DFT results

compound & space group & system & functional & remark & result & measured \\
\hline
(11$\bar{2}$0) Al$_{4}$Cu$_{2}$Ti surface & R3m, rhombohedral & 4.2 Å thick & r2SCAN & - & electronic density of states near the Fermi level (within about 0.2 eV) 0.629 states/eV per atom & - \\
gamma-H$_{4}$NBr & - & - & vdW-DF2 & - & average volume per atom 11.8 Å3/atom & volume 11.70 Å³/atom (diffraction) \\
La5PAs4 & Immm & (010) surface, 12.2 Å film & rev-vdW-DF2 & doubtful: it includes the strain energy of another functional's geometry & surface energy 0.76 J/m^2 & - \\
AlZnMg$_{3}$ & C2/m, monoclinic & - & r2SCAN-L & doubtful: it includes the strain energy of another functional's geometry & formation enthalpy 0.01 eV/atom & - \\
Al$_{3}$Ni$_{3}$PtCo & Pm, monoclinic & point defect V$_{Al}^{×}$ (site 1 of 3), 24-atom cell, μ$_{i}$ = μ$_{i}$(pure element) & MS0 & doubtful: it includes the strain energy of another functional's geometry & formation energy E$_{f}$ 3.05 eV & - \\
Ga$_{2}$Sr$_{3}$GeSi & C2, monoclinic & point defect As$_{Ge}$, on 1 of 5 sublattice sites & r2SCAN+D3(BJ) & - & electronic density of states near the Fermi level (within about 0.4 eV) 0.295 states/eV per atom & - \\
AgAu$_{3}$Pd$_{3}$ & P6$_{3}$/m, hexagonal & - & r2SCAN & - & average volume per atom 16.4 Å3/atom & - \\
Mo5RuPtAl & Pmm2 & neutral Ru vacancy, 32-atom cell, from the pure elements & PBEsol & - & formation energy E$_{f}$ 2.71 eV & - \\
Ca2Ga2O5 & Ima2 & Co substituting for Ga (4-fold site), 25% Co & TASK & - & total magnetization of the cell 3.998 μ_B; largest atomic spin magnetic moment 2.993 μ_B & - \\
Mo$_{3}$Nb$_{2}$S$_{7}$Se$_{3}$ & Cm, monoclinic & nanosheet, 2-layer stack & r2SCAN+D3(BJ) & doubtful & vacuum work function 5.94 eV & - \\
monoclinic tungsten diphosphide & - & point defect Sn$_{P}$ (8-fold site), on 1 of 24 sublattice sites & SOGGA & doubtful: it includes the strain energy of another functional's geometry & substitution energy E$_{sub}$ 1.76 eV & - \\
Ti3Pd & Pm-3n & Cu substituting for Pd, 1 in 8 & PBEsol & - & electronic density of states near the Fermi level (within about 0.4 eV) 1.294 states/eV per atom & - \\
In$_{3}$Ag$_{8}$ & C2/m, monoclinic & - & r2SCAN+D3(BJ)-ATM+SOC & - & electronic density of states near the Fermi level (within about 0.4 eV) 0.265 states/eV per atom & - \\
AgCs$_{3}$F$_{4}$ & Immm, orthorhombic & point defect V$_{Ag}^{×}$, 32-atom host supercell & RS-DDH & - & calculated widest gap in the density of states around E$_{F}$ 3.306 eV; calculated gap between the highest occupied and lowest unoccupied levels 2.699 eV; total magnetization of the cell 1 μ_B; largest atomic spin magnetic moment 0.614 μ_B & - \\
(110) Zr$_{4}$HfN surface & P$\bar{1}$, triclinic & 11.1 Å thick & r2SCAN & - & vacuum work function 3.58 eV & - \\
SnRhZr & P$\bar{6}$2c, hexagonal & point defect Bi$_{Sn}$, on 1 of 12 sublattice sites & HSE06 & - & electronic density of states near the Fermi level (within about 0.4 eV) 0.266 states/eV per atom & - \\
ReCoBa$_{2}$O$_{6}$ & Fm$\bar{3}$m, cubic & point defect Fe$_{Co}$, on 1 of 4 sublattice sites & r2SCAN & not the ground state; doubtful & length of lattice vector a 8.064 angstrom; average distance from the impurity site to the 6 nearest atoms 2.065 angstrom; ΔV$_{atom}$/V$_{atom}$ -0.279 % & - \\
CsClF$_{6}$ & R$\bar{3}$, rhombohedral & point defect F$_{i}^{×}$, 24-atom host supercell & PBEsol & - & calculated gap between the highest occupied and lowest unoccupied levels 1.294 eV & - \\
Zn$_{2}$Ag$_{2}$La & - & (100) slab, about 8 Å thick, orientation given in the ordered crystal's axes, with mercury in place of the outermost silver & HISS & - & calculated E$_{g}$ 0.00 eV & - \\
(010) Mo$_{3}$V surface & Immm, orthorhombic & 6.5 Å thick & HSE06 & doubtful: it includes the strain energy of another functional's geometry & surface energy 3.39 J/m^2 & - \\
Nb3Si2 & P4/mbm & Mn substituting for Si, 1 in 12 & PBEsol & - & substitution energy E$_{sub}$ 1.65 eV & - \\
In3Al2PSb4 & Cm & - & PBEsol & - & lowest ω$_{opt}$(Γ) (< 0 if imaginary) 34.84 1/cm & - \\
yuanjiangite (SnAu) & - & point defect Mo$_{Sn}$, on 1 of 16 sublattice sites & PBEsol+DMFT & - & maximum dynamically screened moment of a d shell in the paramagnetic state 3.440 μ_B; largest instantaneous d-shell magnetic moment 3.677 μ_B & - \\
Hf2TiGe2 & P4/mbm & neutral C interstitial, 30-atom cell, from the pure elements & PBEsol & - & formation energy E$_{f}$ -1.48 eV & - \\
Zn$_{6}$CoIr & Pmm2, orthorhombic & point defect Ga$_{Zn}$ (site 1 of 4), on 1 of 24 sublattice sites & BEEF-vdW & - & electronic density of states near the Fermi level (within about 0.4 eV) 0.438 states/eV per atom & - \\
BiSc$_{2}$Se & R$\bar{3}$m, rhombohedral & - & PBEsol & - & incompressibility 76 GPa & - \\
Y8P3S4 & C2/m & - & LDA & - & electronic density of states near the Fermi level (within about 0.4 eV) 0.374 states/eV per atom & - \\
Sc2Zn2Sn & - & (100) film, about 10 Å thick (on the ordered crystal's own axes), with Hf for the outermost Sc & LDA & - & vacuum work function 4.20 eV & - \\
(100) CaSrSi$_{4}$ surface & I$\bar{4}$m2, tetragonal & 4.3 Å thick & LDA & - & electronic density of states near the Fermi level (within about 0.2 eV) 0.632 states/eV per atom & - \\
GaCoSc$_{2}$ & P4/mmm, tetragonal & point defect V$_{Sc}^{×}$, 32-atom host supercell & HSE06 & - & electronic density of states near the Fermi level (within about 0.4 eV) 0.342 states/eV per atom; spin polarization around the Fermi energy 30.45 %; total magnetization of the cell 7.984 μ_B; largest atomic spin magnetic moment 1.748 μ_B & - \\
(010) Ni$_{6}$Pd$_{2}$Fe surface & C2/m, monoclinic & 3.6 Å thick & r2SCAN & - & electronic density of states near the Fermi level (within about 0.2 eV) 1.058 states/eV per atom; spin polarization around the Fermi energy -66.80 %; largest atomic spin magnetic moment 3.383 μ_B & - \\
Sc$_{4}$Sb$_{3}$Se & Pmm2, orthorhombic & point defect S$_{Se}$, on 1 of 4 sublattice sites & rMS-RPBEl & doubtful: it includes the strain energy of another functional's geometry & substitution energy E$_{sub}$ -0.03 eV & - \\